DFT results

1. thallium chloride (TlCl) (F-43m): CHGNet 0.3.0 (machine-learned potential) volume 46.8 Å3/atom [observed: TlCl (Pm-3m): volume 29.68 Å³/atom (diffraction)]